{"compound": "Pt₃Pd₇", "space_group": "P-1", "system": "Au_Pd center (site 1 of 4), 1 in 21", "method": "HISS", "electronic density of states near the Fermi level (within about 0.4 eV) [states/eV per atom]": 0.998}
{"compound": "HfZrC", "space_group": "P3m1", "system": "N_C center, 1 in 9", "method": "MACE-MPA-0 (machine-learned potential)", "ΔE_sub [eV]": -1.85}
{"compound": "MgFe₆Ge₆", "space_group": "P6/mmm", "method": "PBEsol", "lattice parameter a [Å]": 4.962, "c lattice constant [Å]": 7.885, "density ρ [g/cc]": 7.853, "average nearest-neighbour interatomic distance [Å]": 2.467, "minimum distance between any two atoms [Å]": 2.433, "observed": "a = 5.067, c = 8.047 Å, density 7.3 g/cm³"}
{"compound": "TiPo (11-20) surface", "space_group": "P6₃/mmc", "system": "7.4 Å film", "method": "PBEsol", "surface energy [J m⁻²]": 0.72}
{"compound": "WC-type hafnium monosulfide", "method": "PBEsol", "electronic density of states near the Fermi level (within about 0.2 eV) [states/eV per atom]": 0.068}
{"compound": "LaCuO₃", "space_group": "R-3c", "system": "Hf_Cu center, 1 in 8", "method": "PBEsol", "electronic density of states near the Fermi level (within about 0.4 eV) [states/eV per atom]": 0.268}
{"compound": "AgCu (11-20) surface", "space_group": "R-3m", "system": "6.9 Å film", "method": "PBEsol", "remark": "doubtful", "electronic density of states near the Fermi level (within about 0.2 eV) [states/eV per atom]": 0.281}
{"compound": "Mg₃YCu₃", "system": "(0001) thin film, about 9 Å thick (on the ordered crystal's own axes)", "method": "LDA", "work function Φ [eV]": 3.89}
{"compound": "orthorhombic MnAl₆", "system": "Ni_Mn center, 1 in 4", "method": "PBEsol", "ΔE_sub [eV]": -0.04}
{"compound": "Ba3Pb5", "space_group": "Cmcm", "method": "r2SCAN+SOC", "electronic density of states near the Fermi level (within about 0.4 eV) [states/eV per atom]": 0.483}
{"compound": "RbAg3Se2", "space_group": "C2/m", "method": "PBEsol", "electronic density of states near the Fermi level (within about 0.4 eV) [states/eV per atom]": 0.119}
{"compound": "Cs2TaBr6", "space_group": "Fm-3m", "system": "neutral O interstitial, 36-atom cell", "method": "PBEsol", "electronic density of states near the Fermi level (within about 0.4 eV) [states/eV per atom]": 0.580}
{"compound": "BeHgZn₂S₄", "space_group": "R3m", "method": "HSE03", "theoretical band gap Eg [eV]": 1.85}
{"compound": "Mg₄Rh₅Zn (110) surface", "space_group": "P4/mmm", "system": "4.3 Å film", "method": "HSE06", "work function Φ [eV]": 4.04}
{"compound": "Al₅InGa₂Sb₄As₄", "space_group": "P1", "method": "HISS+SOC", "me* [m0]": 0.28}
{"compound": "CdRhF₆", "space_group": "R-3", "system": "Va_Cd (q = 0) center, 32-atom cell, from the pure elements", "method": "r2SCAN+rVV10", "ΔEf [eV]": 5.78}
{"compound": "BaSrCrO₄ (010) surface", "space_group": "P2₁/m", "system": "8.7 Å film", "method": "HSE06", "average nearest-neighbour interatomic distance [Å]": 1.974, "slab thickness between the outermost nuclei [Å]": 8.146, "minimum distance between any two atoms [Å]": 1.724}
{"compound": "Ir₂NiGa", "space_group": "Fm-3m", "system": "Fe_Ir center, 1 in 16", "method": "MACE-MPA-0 (machine-learned potential)", "ΔE_sub [eV]": -0.07}
{"compound": "As₅Te₇I", "space_group": "P1", "method": "HSE06+D3(BJ)", "theoretical largest eigenvalue gap in the neighborhood of the Fermi level [eV]": 0.667, "theoretical electronic gap between occupied and empty levels [eV]": 0.667}
{"compound": "Ti2Ni3", "space_group": "Cmcm", "method": "PBEsol", "electronic density of states near the Fermi level (within about 0.2 eV) [states/eV per atom]": 0.723}
{"compound": "AuAgF6", "space_group": "R-3", "system": "Hg substituting for Au, 1 in 4", "method": "LDA", "remark": "doubtful", "total spin moment per cell [μB]": 0.255, "highest spin moment of any atom [μB]": 0.032}
{"compound": "SnTeS4", "system": "sheet", "method": "HISS", "ionisation energy [eV]": 6.64}
{"compound": "MgAg₅Ga₆", "space_group": "C2/m", "system": "Mg_Ga (q = 0) center (site 2 of 2), 36-atom cell, from the pure elements", "method": "PBEsol", "ΔEf [eV]": -0.29}
{"compound": "BaPdCuSb2", "space_group": "P4/nmm", "system": "(100) surface, 4.7 Å film", "method": "r2SCAN", "theoretical band gap Eg [eV]": 0.00}